Calculated properties

[PET-OMAD-S (machine-learned potential)] ordered Sc0.4In0.4Al0.2N (R3m, No. 160) (remark: without LO-TO splitting): highest zone-center phonon frequency = 656 cm-1
[EAM (force field)] Co2Cu5 (R-3m) (remark: without LO-TO splitting): highest zone-center phonon frequency = 294 cm-1
[HSE06+D3] CS2 (P42/mnm), at 4 GPa (remark: without LO-TO splitting): highest zone-center phonon frequency = 1553 cm-1; vs experimental value: CS2 (Cmce) at ambient pressure: highest zone-centre phonon = 1530 cm⁻¹ (ATR infrared)
[AM05] SrAg3Ga2 (P6/mmm) (remark: without LO-TO splitting): highest zone-center phonon frequency = 196 cm-1
[MACE-MPA-0 (machine-learned potential)] NpBi2 (Cmce, No. 64) (remark: without LO-TO splitting): highest zone-center phonon frequency = 103 cm-1
[DFT-LDA] RuNi3Cu4 (P-4m2, No. 115) (remark: doubtful; without LO-TO splitting): highest zone-center phonon frequency = 288 cm-1
[PET-OMat-S (machine-learned potential)] Sr2Ni4Mg3Zn3 (P6/mmm) (remark: without LO-TO splitting): highest zone-center phonon frequency = 375 cm-1
[PET-OMat-S (machine-learned potential)] Co2Pt2Ni3 (C2/m, No. 12) (remark: without LO-TO splitting): highest zone-center phonon frequency = 242 cm-1
[DFT-LDA] ReFe2Si3 (Cmmm, No. 65) (remark: without LO-TO splitting): highest zone-center phonon frequency = 460 cm-1
[MACE-MPA-0 (machine-learned potential)] BaFeSb2O6 (R3, No. 146) (remark: without LO-TO splitting): highest zone-center phonon frequency = 691 cm-1
[GGA-PBEsol] Ni3O (P6322, No. 182) (remark: without LO-TO splitting): highest zone-center phonon frequency = 426 cm-1
[r²SCAN+D3(BJ)] Eu4PdCuZn2 (P-6m2, No. 187) (remark: without LO-TO splitting): highest zone-center phonon frequency = 220 cm-1